rhombohedral BaBiO₃, +0.75% biaxial strain in the (11-20) plane; DFT (PBEsol) (remark: doubtful: the cells may differ in a second way, such as a distortion that only some of them made, so their differences needn't come from the stated change; without LO-TO splitting); highest-frequency Γ mode without LO–TO splitting: 477 cm-1; vs experiment: unstrained BaBiO3 (monoclinic distorted perovskite, C2/m): highest zone-centre phonon 570 cm⁻¹ (Raman scattering)
titanium vanadium indium carbide TiV₃In₂C₂ [P3m1]; DFT (PBEsol); electron-phonon resistivity at 300 K: 37 μΩ cm
Cd₄SeS₂Te [Pm]; hybrid DFT (HSE06); mean atomic volume: 29 Å^3/atom
Mg₂SnGeN₄ [Pc]; DFT (PBEsol); mean atomic volume: 13 Å^3/atom
sodium lithium yttrium phosphide NaLi₂YP₂ [P3̄m1]; DFT (PBEsol) (remark: doubtful); orientationally averaged electronic relative permittivity εr,∞: 10.90; direction-averaged n(0): 3.301
WZrS₂Se₂ [P3m1], +1.6% biaxial strain in the (0001) plane; optB88-vdW; mean atomic volume: 23 Å^3/atom
MgNiO2 [Pmmm], -4.5% uniaxial strain along [001], other dimensions held; AM05; net magnetization: 0.0 μB per atom
MoAlB4 [P6/mmm]; rev-vdW-DF2; N(E) within ~0.2 eV of EF: 0.376 states/eV per atom